First-principles data

compound; symmetry; system; method; remark; result; measured
ordered AlAs0.8Sb0.2; I-4; -; PET-OMat-S (machine-learned potential); without LO-TO splitting; maximum zone-center phonon frequency (no LO-TO splitting) 340 cm-1; -
Na2SrPbI6; R3; -; HSE06 hybrid DFT; doubtful; electron effective mass m* 1.29 m₀; -
NbZn2Ag; P4/mmm; -; DFT (PBEsol); -; "lowest ω_opt(Γ) (< 0 if imaginary) 98.92 cm-1; phonon-limited in-plane resistivity ρab at 300 K 10.57 uOhm cm; phonon-limited electrical resistivity ρc at 300 K 18.95 uOhm cm; dimensionless electron–phonon coupling λel-ph 0.337; electronic mean free path ℓ at 300 K 9.951 nm"; -
LiZrSe2; P-3m1; +1.5% uniaxial strain along [0001], other dimensions held; HSEsol; -; lowest ω_opt(Γ) (< 0 if imaginary) 147.3 cm-1; -
Y3PtNi2; P4/mmm; -; optB86b-vdW; doubtful: it includes the strain energy of another functional's geometry; ΔEf -0.7 eV per atom; -
K2ZnPbO4; P2/m; on the lattice of K2CdPbO4; DFT (PBEsol); without LO-TO splitting; maximum zone-center phonon frequency (no LO-TO splitting) 454 cm-1; -
CoGa; P2_13; -; HSE06 hybrid DFT; -; magnetic moment 0.7 μB per atom; -
Zn2BiSbO6; R-3; -; r2SCAN+rVV10; -; hole conductivity effective mass (directional harmonic mean) 1.207 m₀; -
Ca2STe; R3m; -; HSE06 hybrid DFT; -; mean atomic volume 37 Å^3/atom; -
Al3B2P5; Imm2; -; r2SCAN meta-GGA; without LO-TO splitting; maximum zone-center phonon frequency (no LO-TO splitting) 677 cm-1; -
Ta6NiPt; Pm-3; -; HSE06 hybrid DFT; -; B0 230 GPa; -
hexagonal YSi2; -; +2.4% shear strain between [0001] and [1-100]; TPSS; -; "density of states N(E) averaged over approximately EF ± 0.2 eV 0.569 states/eV per atom; mean Fermi velocity ⟨vF⟩ 7.166 10⁵ m/s"; -
Sr2HfO4; Pbam; +1.5% biaxial strain in the (001) plane; HSE06 hybrid DFT; without LO-TO splitting; maximum zone-center phonon frequency (no LO-TO splitting) 632 cm-1; -
PNO; P3_2; -; HSE06 hybrid DFT; doubtful: it includes the strain energy of another functional's geometry; ΔEf -1.2 eV per atom; PNO (alloy, I-42d): formation enthalpy -371.7 kJ/mol (298 K, high-temperature solution calorimetry in sodium molybdate melt)
MgY2Cd; P4mm; -; LAK; -; ΔEf -0.1 eV per atom; -
W3Co; Pm-3n; -; TM; -; magnetic moment 0.4 μB per atom; -
Rb3VSe4; I-43m; -; DFT-LDA; -; hole conductivity effective mass (directional harmonic mean) 0.938 m₀; -
InGaAsP; P-4m2; -0.75% uniaxial strain along [001]; r2SCAN meta-GGA; without LO-TO splitting; maximum zone-center phonon frequency (no LO-TO splitting) 347 cm-1; -
InNiBi; F-43m; -; PET-OMAD-S (machine-learned potential); -; B0 82 GPa; -
B1 HfC; -; -; LDA+SOC; -; density of states N(E) averaged over approximately EF ± 0.2 eV 0.140 states/eV per atom; -
Zn2La2CuAgP4; Cm; -; DFT (PBEsol); -; lowest ω_opt(Γ) (< 0 if imaginary) 71.70 cm-1; -
Al3P2Sb; Imm2; -; DD-r2SCANH; -; calculated electronic band gap 1.4 eV; -
TaZnGaSi; I-4m2; -; DFT (PBEsol); -; ρ(300 K) 36 uOhm cm; -
SmOsGe3; I4mm; on the lattice of LaOsGe3; HSE06 hybrid DFT; -; calculated electronic band gap 0.0 eV; -
FrAuS; Cmcm; -; r2SCAN meta-GGA; -; mean atomic volume 36 Å^3/atom; -
CdPb4Te5; I4/mmm; -; r2SCAN meta-GGA; -; lowest ω_opt(Γ) (< 0 if imaginary) -49.23 cm-1; -
Ag3TaSe2Te2; Cmm2; -; r2SCAN meta-GGA; -; hole conductivity effective mass (directional harmonic mean) 0.521 m₀; -
MoSiGe; P3212; -; DFT (PBEsol); -; "Voigt–Reuss–Hill shear modulus 136.0 GPa; Hill-averaged Young's modulus 332.5 GPa; highest zone-center phonon frequency of the computed cell 355.7 cm-1; mixing energy relative to MoSi2 and MoGe2 in the P6222 structure 28.45 meV/atom; Poisson's ratio νH in the Hill approximation 0.222; isotropic aggregate VP 7.003 km s⁻¹"; -
S; Cmcm; -; vdW-DF3-opt1; -; calculated electronic band gap 1.0 eV; S (Fddd): band gap 2.65 eV (298 K)
Sr2AuP; R-3m; -; sX-LDA; -; calculated electronic band gap 0.7 eV; -
Cd4SnGeO8; C2/m; -; r2SCAN meta-GGA; -; mean atomic volume 13 Å^3/atom; -
AlNbO4; Cmmm; -; DFT-LDA; -; hole conductivity effective mass (directional harmonic mean) 1.643 m₀; -